Calculated properties

Q: What does HSE06@PBE give for rhombohedral Li16TaNbP8O (space group R3) ((0001) in-plane biaxial strain of +1.5%) (remark: doubtful: the k-points may have missed a band edge, or a crossing of bands)?
A: The calculated band gap is 2.5 eV.

Q: What does PBE+U give for orthorhombic NaMnVO4 (space group Pnma)?
A: The volume is 13 Å³/atom.
Experiment gives NaMnVO4 (Pnma) a volume of 12.49 Å³/atom (293 K, diffraction).

Task: estimate the LDA result for orthorhombic Mo3WS8 (space group Imm2).
Answer: hole mass (harmonic mean over directions) 0.735 m_e

Q: What does PBE give for hexagonal TaNb5N6 (space group P-6m2) (external pressure of 20 GPa)?
A: The density of states within about 0.4 eV of the Fermi level is 0.194 states/eV per atom.

Q: What does PBEsol give for Co3Ag (space group Imm2)?
A: The longest distance from Ag to its first shell of neighbours is 2.755 Å.

Q: What does r2SCAN give for tetragonal hafnium dioxide (space group P42/nmc) (remark: without LO-TO splitting)?
A: The highest zone-center phonon is 676 cm-1.
Experimentally, HfO2 (P21/c) has a highest zone-centre phonon of 773 cm⁻¹ (Raman scattering).

Q: What does r2SCAN give for Sn2ZrTiO6 (space group Amm2) (+0.75% biaxial strain in the (001) plane)?
A: The calculated band gap is 2.3 eV.

Q: What does HSE06 give for tetragonal Al2AsSb (space group P-4m2) (P222 site ordering)?
A: The energy relative to the P-4m2 order is 0.000 meV/atom.

Q: What does WC give for alpha′-Ag3In (space group Pm-3m) (remark: doubtful)?
A: The density of states within about 0.2 eV of the Fermi level is 0.298 states/eV per atom.

Task: estimate the GFN1-xTB (tight binding) result for orthorhombic Ge2Si (space group Imma) (shear strain of +0.75% between the [001] and [100] directions).
Answer: energy relative to the unstrained cell 0.188 meV/atom and shear stress 0.345 GPa

Task: estimate the WC result for trigonal Al3As2Sb (space group P3m1).
Answer: volume 25 Å³/atom

Task: estimate the PET-OMat-S (machine-learned potential) result for hexagonal LiMg2 (space group P63/mmc) (under uniaxial strain of -1% in the [0001] direction).
Answer: energy relative to the unstrained cell 0.351 meV/atom and uniaxial stress, positive in tension -0.556 GPa

Task: estimate the PET-MAD-S 1.6 (machine-learned potential) result for hcp cadmium metal (space group P63/mmc) (under uniaxial strain of +2.25% in the [11-20] direction).
Answer: volume 22 Å³/atom
In experiments on unstrained Cd (P63/mmc), the volume is 21.59 Å³/atom (diffraction).

Q: What does TPSS give for trigonal Ti2HfCN2 (space group P3m1)?
A: The calculated band gap is 0.0 eV.

Q: What does GFN1-xTB (tight binding) give for rhombohedral ZrSi6C7 (space group R3m)?
A: The electron effective mass is 4.23 m_e.

Q: What does LDA give for hexagonal LuY (space group P-6m2)?
A: The density of states within about 0.2 eV of the Fermi level is 1.740 states/eV per atom and the mean Fermi velocity is 3.046 10⁵ m/s.

Q: What does PET-OMAD-S (machine-learned potential) give for rhombohedral sodium bismuth disulfide (space group R-3m) ((0001) plane strained biaxially by -1.5%, remaining dimensions unchanged) (remark: without LO-TO splitting)?
A: The highest zone-center phonon is 263 cm-1.

Q: What does LDA give for tetragonal PtCoB2 (space group I-4m2) ((001) in-plane biaxial strain of +0.5%)?
A: The density of states within about 0.2 eV of the Fermi level is 0.270 states/eV per atom.

Task: estimate the MACE-MPA-0 (machine-learned potential) result for orthorhombic VMnB4 (space group Pmmm).
Answer: volume 8 Å³/atom

Q: What does PBE give for rhombohedral AlB4N4P (space group R3m) ((0001) in-plane biaxial strain of -0.75%)?
A: The density of states within about 0.2 eV of the Fermi level is 0.056 states/eV per atom, the energy relative to the unstrained cell is 1.722 meV/atom and the mean in-plane stress, positive in tension is -4.029 GPa.

Q: What does PBEsol give for trigonal HfCrSb2 (space group P-3m1) ((0001) in-plane biaxial strain of -1%)?
A: The magnetic moment is 0.0 μB/atom.

Q: What does PBEsol give for tetragonal SrAgSH (space group P4/nmm)?
A: The volume is 18 Å³/atom.

Task: estimate the Tersoff (force field) result for trigonal SiGe (space group P3m1) (external pressure of 2 GPa).
Answer: lowest optical phonon at the zone centre (negative if imaginary) 86.15 cm⁻¹

Task: estimate the LDA result for Mg2CeLa (space group Fm-3m).
Answer: magnetic moment 0.2 μB/atom

Task: estimate the r2SCAN result for Pb2HfTiO6 (space group Pmm2) (remark: doubtful).
Answer: electron effective mass 1.23 m_e

Q: What does SevenNet-l3i5 (machine-learned potential) give for hexagonal AuAgIn (space group P63/mmc)?
A: The volume is 20 Å³/atom.

Task: estimate the r2SCAN result for a 2D sheet of Pd2SeTe (remark: doubtful).
Answer: work function 4.8 eV

Task: estimate the PBEsol result for tetragonal SrIn2Ag (space group P4/mmm) (+3% [100] uniaxial strain, lateral dimensions fixed).
Answer: density of states within about 0.2 eV of the Fermi level 0.392 states/eV per atom, mean Fermi velocity 6.356 10⁵ m/s and uniaxial stress, positive in tension 1.928 GPa

Q: What does PBE0 give for orthorhombic cesium lead tribromide (space group Pnma) ((001) plane strained biaxially by +2.4%, remaining dimensions unchanged)?
A: The calculated band gap is 4.4 eV.

Q: What does PBE+U give for tetragonal Na2Y2V3O10 (space group I4/mmm)?
A: The magnetic moment is 0.2 μB/atom.

Task: estimate the RPBE result for w-BN (space group P63mc).
Answer: calculated smallest direct gap 8.400 eV
Experiment gives BN (hexagonal layered, P63/mmc) a smallest direct gap of 6.36 eV (film, 300 K, photocurrent excitation spectroscopy).

Task: estimate the PBEsol result for orthorhombic SnCd2F6 (space group Cmmm).
Answer: hole mass (harmonic mean over directions) 3.060 m_e